Sn3In5 (No. 123) / WC (remark: doubtful) / DOS near E_F (about ±0.2 eV) 0.435 states/eV per atom
FeCo4Ga3 (R-3m), -3% biaxial strain in the (0001) plane, other dimensions held / r²SCAN / DOS near E_F (about ±0.2 eV) 0.416 states/eV per atom / spin polarisation near the Fermi level 22.88 % / maximum local spin moment 2.879 Bohr magnetons
AlRu3YSb (No. 187) / vdW-DF-C09 (remark: doubtful) / DOS near E_F (about ±0.2 eV) 0.980 states/eV per atom
Au4AgBa2Sb3 (No. 115), uniaxial ε_[110] = +2.25%, ε_⊥ = 0 / HSE / DOS near E_F (about ±0.2 eV) 0.232 states/eV per atom
MoRu3Co2 (P-6m2) / r²SCAN / DOS near E_F (about ±0.2 eV) 0.977 states/eV per atom / spin polarisation near the Fermi level -2.21 % / maximum local spin moment 1.819 Bohr magnetons
AgZrGe (No. 139), same cell size and shape as ZrCuGe / GGA-PBEsol / DOS near E_F (about ±0.2 eV) 0.258 states/eV per atom
SbRuO3 (No. 221) / r2SCAN+SOC (remark: doubtful) / DOS near E_F (about ±0.2 eV) 0.651 states/eV per atom / maximum local spin moment 0.877 Bohr magnetons
MnLaSi2 (No. 63) / r²SCAN (remark: doubtful: the cell isn't fully relaxed) / DOS near E_F (about ±0.2 eV) 0.528 states/eV per atom / spin polarisation near the Fermi level -9.36 % / maximum local spin moment 3.279 Bohr magnetons; vs experiment: ordered moment = 2.07 μB (for Mn, give or take 0.19, at 2 K, by neutron diffraction, on a powder)
InSc2O (No. 166) / HSE / DOS near E_F (about ±0.2 eV) 0.233 states/eV per atom / mean Fermi speed 6.152 10⁵ m/s / Hill shear modulus 75.03 GPa / aggregate Young's modulus Y (VRH) 182.8 GPa / second-order elastic constant C11 214.1 GPa / second-order elastic constant C12 51.62 GPa
SnZrHfSe6 (No. 156), 1.5 GPa / optB88-vdW / DOS near E_F (about ±0.2 eV) 0.414 states/eV per atom
FeTa6P2 (No. 189) / vdW-DF-cx / DOS near E_F (about ±0.2 eV) 0.696 states/eV per atom
In2ZnGeO6 (No. 123) / WC / DOS near E_F (about ±0.2 eV) 0.183 states/eV per atom
GeSiC2 (No. 25) / vdW-DF / DOS near E_F (about ±0.2 eV) 0.297 states/eV per atom / mean Fermi speed 6.957 10⁵ m/s
CrCo2Ge (P4/mmm), -1.6% biaxial strain in the (110) plane / GGA-PBEsol / DOS near E_F (about ±0.2 eV) 0.519 states/eV per atom / mean Fermi speed 2.348 10⁵ m/s / spin polarisation near the Fermi level 95.77 % / maximum local spin moment 1.963 Bohr magnetons / energy relative to the unstrained structure 5.068 meV atom⁻¹ / average in-plane normal stress (+ tensile, − compressive) -4.160 GPa
TiV4C5 (No. 166) / AM05 / DOS near E_F (about ±0.2 eV) 0.418 states/eV per atom
W6VTa (No. 65) / GGA-PBEsol (remark: doubtful) / DOS near E_F (about ±0.2 eV) 0.338 states/eV per atom
VNbN2 (No. 25), [010] axis strained uniaxially by +1.5% / TPSS / DOS near E_F (about ±0.2 eV) 0.127 states/eV per atom
Ni2B3 (No. 194) / r2SCAN+rVV10 / DOS near E_F (about ±0.2 eV) 0.382 states/eV per atom
Cr3C2 (Cmcm), +1.2% uniaxial strain along [010] / r²SCAN / DOS near E_F (about ±0.2 eV) 0.675 states/eV per atom / energy relative to the unstrained structure 1.576 meV atom⁻¹ / axial stress under uniaxial loading (tensile positive) 4.894 GPa
B11 AuTi (No. 129) / MS2 / DOS near E_F (about ±0.2 eV) 0.525 states/eV per atom / mean Fermi speed 4.262 10⁵ m/s
Mn2TiS6 (No. 12) / rev-vdW-DF2+SOC / DOS near E_F (about ±0.2 eV) 0.327 states/eV per atom / maximum local spin moment 2.637 Bohr magnetons / maximum absolute site-resolved orbital moment m_orb 0.004 Bohr magnetons
NbHf2Se2Te4 (No. 156), under biaxial strain of +4.5% in the (0001) plane, other dimensions fixed / LDA+SOC / DOS near E_F (about ±0.2 eV) 0.443 states/eV per atom
Ir5RuMoTa (No. 25) / GGA-PBEsol / DOS near E_F (about ±0.2 eV) 0.505 states/eV per atom
PuPt2Si2 (P4/nmm) / r²SCAN (remark: not the ground state) / DOS near E_F (about ±0.2 eV) 0.682 states/eV per atom / spin polarisation near the Fermi level 33.49 % / maximum local spin moment 4.960 Bohr magnetons
Cu3YB2 (No. 191) / HSE / DOS near E_F (about ±0.2 eV) 0.307 states/eV per atom
NiCo3Mn4 (No. 38) / HSE12s (remark: doubtful: a missing or small moment may come from starting with too little spin, or none) / DOS near E_F (about ±0.2 eV) 0.591 states/eV per atom
Al4RuPt2 (No. 160) / HSE (remark: doubtful: the average over energy may be far from the value at the Fermi level itself, and can even change the other way) / DOS near E_F (about ±0.2 eV) 0.388 states/eV per atom
Sn2CdSe2Te (No. 139) / GGA-PBEsol / DOS near E_F (about ±0.2 eV) 0.227 states/eV per atom
In2ZnSiO4 (C2/m) / SCAN+rVV10 / DOS near E_F (about ±0.2 eV) 0.025 states/eV per atom
Co3PuC (No. 221) / GGA-PBEsol / DOS near E_F (about ±0.2 eV) 2.566 states/eV per atom / spin polarisation near the Fermi level 85.92 % / Hill shear modulus 17.17 GPa / aggregate Young's modulus Y (VRH) 50.21 GPa / second-order elastic constant C11 290.8 GPa / second-order elastic constant C12 185.1 GPa
Ga2InY2Sb5 (No. 107) / OFR2 (remark: doubtful) / DOS near E_F (about ±0.2 eV) 0.440 states/eV per atom
Re2YLaCSi2 (No. 8), same cell size and shape as LaYFe2CSi2 / r²SCAN / DOS near E_F (about ±0.2 eV) 0.481 states/eV per atom